{"compound": "Zn2GaAl3O8", "space_group": "R-3m, No. 166", "system": "magnesium dopant on a zinc site, substitution level 1/4", "method": "HSE06@PBE", "computed widest DOS gap near the Fermi level E_F [eV]": 5.367, "computed HOMO-LUMO energy gap ΔE_HL [eV]": 5.367}
{"compound": "RbReO4", "space_group": "C2/c, No. 15", "system": "technetium dopant on a rhenium site, substitution level 1/4", "method": "HSEsol", "computed widest DOS gap near the Fermi level E_F [eV]": 5.114, "computed HOMO-LUMO energy gap ΔE_HL [eV]": 5.114}
{"compound": "epsilon-In2S3", "system": "cadmium dopant on an indium site, 12.5% Cd-doped", "experiment": "undoped In2S3 (β, I41/amd): band gap = 2.0 eV", "method": "PBEsol+D3", "computed widest DOS gap near the Fermi level E_F [eV]": 0.741, "computed HOMO-LUMO energy gap ΔE_HL [eV]": 0.000}
{"compound": "AlF3", "space_group": "Pm-3m, No. 221", "system": "neutral oxygen interstitial defect, 32-site supercell", "experiment": "undoped AlF3 (R-3c): band gap = 11.0 eV (approximate value)", "method": "HSE06@PBE", "computed widest DOS gap near the Fermi level E_F [eV]": 6.563, "computed HOMO-LUMO energy gap ΔE_HL [eV]": 6.563}
{"compound": "GeSi2N4", "space_group": "P21/m", "method": "HSEsol", "computed widest DOS gap near the Fermi level E_F [eV]": 5.233, "computed HOMO-LUMO energy gap ΔE_HL [eV]": 5.233}
{"compound": "phenacite-type Ge3N4", "system": "carbon dopant on a nitrogen site (site 2 of 2), substitution level 1/16", "method": "HSE06@PBE", "remark": "doubtful", "computed widest DOS gap near the Fermi level E_F [eV]": 2.045}
{"compound": "InYAl2N4", "space_group": "P3m1", "system": "neutral Al interstitial, 32-atom cell", "method": "LDA", "computed widest DOS gap near the Fermi level E_F [eV]": 0.926, "computed HOMO-LUMO energy gap ΔE_HL [eV]": 0.000}
{"compound": "Mg2SnGeO6", "space_group": "R3", "system": "neutral Ge vacancy, 40-atom cell", "method": "HSE06", "computed widest DOS gap near the Fermi level E_F [eV]": 2.148, "computed HOMO-LUMO energy gap ΔE_HL [eV]": 0.000, "total spin magnetic moment of the cell [μ_B]": 4, "highest spin magnetic moment among all atomic sites [μ_B]": 0.626}
{"compound": "kesterite Cu2ZnSnSe4", "space_group": "I-4", "system": "under +2.4% of biaxial strain in the (001) plane", "experiment": "unstrained Cu2ZnSnSe4 (kesterite, I-4): band gap = 1.0 eV (approximate value)", "method": "optB86b-vdW", "computed widest DOS gap near the Fermi level E_F [eV]": 0.218}
{"compound": "LuGaO3", "space_group": "P63cm", "method": "HSE06", "computed widest DOS gap near the Fermi level E_F [eV]": 4.623, "computed HOMO-LUMO energy gap ΔE_HL [eV]": 4.623}
{"compound": "BaTiO3", "space_group": "Pm, No. 6", "system": "neutral oxygen interstitial, (001)-oriented, in-plane biaxial strain of -1%, supercell size 30 atoms", "experiment": "undoped BaTiO3 (P4mm): band gap = 3.55 eV (polycrystal, optical band gap)", "method": "LDA", "computed widest DOS gap near the Fermi level E_F [eV]": 1.741, "computed HOMO-LUMO energy gap ΔE_HL [eV]": 1.741}
{"compound": "CdMgS2", "space_group": "P3m1, No. 156", "system": "copper dopant on a cadmium site, substitution level 1/9", "method": "HSEsol", "computed widest DOS gap near the Fermi level E_F [eV]": 1.643, "computed HOMO-LUMO energy gap ΔE_HL [eV]": 1.037, "total spin magnetic moment of the cell [μ_B]": 1, "highest spin magnetic moment among all atomic sites [μ_B]": 0.504}
{"compound": "GaAl2PAs2", "space_group": "Cm", "system": "Te substituting for P, 25% Te", "method": "r2SCAN+D3(BJ)-ATM", "computed widest DOS gap near the Fermi level E_F [eV]": 1.589, "computed HOMO-LUMO energy gap ΔE_HL [eV]": 0.000}
{"compound": "Zn2SSe", "space_group": "R3m", "system": "neutral Se vacancy (site 1 of 2), 32-atom cell", "method": "optB88-vdW", "computed widest DOS gap near the Fermi level E_F [eV]": 1.390, "computed HOMO-LUMO energy gap ΔE_HL [eV]": 1.390}
{"compound": "wurtzite-derived ZnSiN2", "system": "gallium dopant on a silicon site, 25% Ga-doped", "method": "HSE03", "computed widest DOS gap near the Fermi level E_F [eV]": 3.863, "computed HOMO-LUMO energy gap ΔE_HL [eV]": 0.000}
{"compound": "Ga3AlN4", "space_group": "Pm", "experiment": "Ga3AlN4 (alloy, P63mc): band gap = 3.95 eV (film, 106 nm, 300 K, spectroscopic ellipsometry)", "method": "HSE06@PBE", "computed widest DOS gap near the Fermi level E_F [eV]": 3.734, "computed HOMO-LUMO energy gap ΔE_HL [eV]": 3.734}